Formula	Space group	Case	Functional	Remark	Result	experiment
TaTiO4	Cmm2	zirconium substitutional on titanium (site 2 of 3), 1/6 substitution	PET-OMat-S (machine-learned potential)	-	substitution energy E_sub -0.66 eV	-
Ag3PSe4	P-43m	-	GGA-PBEsol	-	DOS near EF (about ±0.4 eV) 0.271 states/eV per atom	-
FeCaBa2O6(110) slab	Fm-3m	5.8 Å thick film	HSE12s	-	largest atomic spin magnetic moment 2.769 μ_B	-
Ni2CoTa	-	film, in (100) orientation,, t ≈ 7 Å, outermost Co atoms replaced with Fe	GGA-PBEsol	-	DOS near EF (about ±0.2 eV) 1.078 states/eV per atom; spin polarisation in the vicinity of the Fermi level -14.45 %; largest atomic spin magnetic moment 2.195 μ_B	-
Ga2PtZr(001) slab	Pnma	4.9 Å thick film	vdW-DF3-opt2	doubtful: it includes the strain energy of another functional's geometry	E_surf 1.75 J/m²	-
NiTeO2	R-3m	-	HSE	-	largest atomic spin magnetic moment 1.721 μ_B	-
AlZr4C3	P63/mmc	neutral native zirconium interstitial, 48-atom cell, chemical potentials of the pure elements	LDA	doubtful: it includes the strain energy of another functional's geometry	formation enthalpy -0.38 eV	-
Pb3MgSe2Te2	R3m	phosphorus substitutional on selenium (next to 3 Mg and 3 Pb), 1/8 substitution	r2SCAN+rVV10	-	theoretical largest eigenvalue gap in the neighborhood of the Fermi level 0.578 eV; theoretical E_gap (HOMO-LUMO) 0.000 eV	-
Hg2OCl	P-1	-	GW (G0W0@r2SCAN)	-	theoretical largest eigenvalue gap in the neighborhood of the Fermi level 2.837 eV; theoretical E_gap (HOMO-LUMO) 2.837 eV	-
Zn2MgTe3	I-4m2	neutral magnesium-on-zinc antisite, 30 atoms/cell	r²SCAN	-	mean radial displacement of the defect's first coordination shell (positive outward) 0.111 Å; greatest distance moved by any host atom 0.126 Å	-
PbSe2	I4/mcm	sodium substitutional on lead, 1/8 substitution	r²SCAN	-	substitution energy E_sub -0.88 eV	-
Sc2TaNbO8	C2	-	sX-LDA	-	theoretical largest eigenvalue gap in the neighborhood of the Fermi level 4.882 eV; theoretical E_gap (HOMO-LUMO) 4.882 eV	-
Al2GaN3	I-4m2	-	HSE	-	theoretical band gap Eg 4.46 eV	Al2GaN3 (alloy, P63mc): band gap = 4.87 eV (film, optical transmittance and reflectance)
alpha-Ga2O3	R-3c	tantalum substitutional on gallium, 1/16 substitution	GGA-PBEsol	doubtful: the moment doesn't fit the electron count, so bands are partly filled on this k-mesh	cell spin magnetic moment 0.659 μ_B; largest atomic spin magnetic moment 0.292 μ_B	-
W3Se5Te	Cm	-	r2SCAN+D3(BJ)	-	volume 21.5 Å³/atom	-
IrGe2	Fm-3m	neutral vacancy on the germanium sublattice, Ge-rich case, periodic cell with 24 atoms	r²SCAN	-	formation enthalpy 1.37 eV	-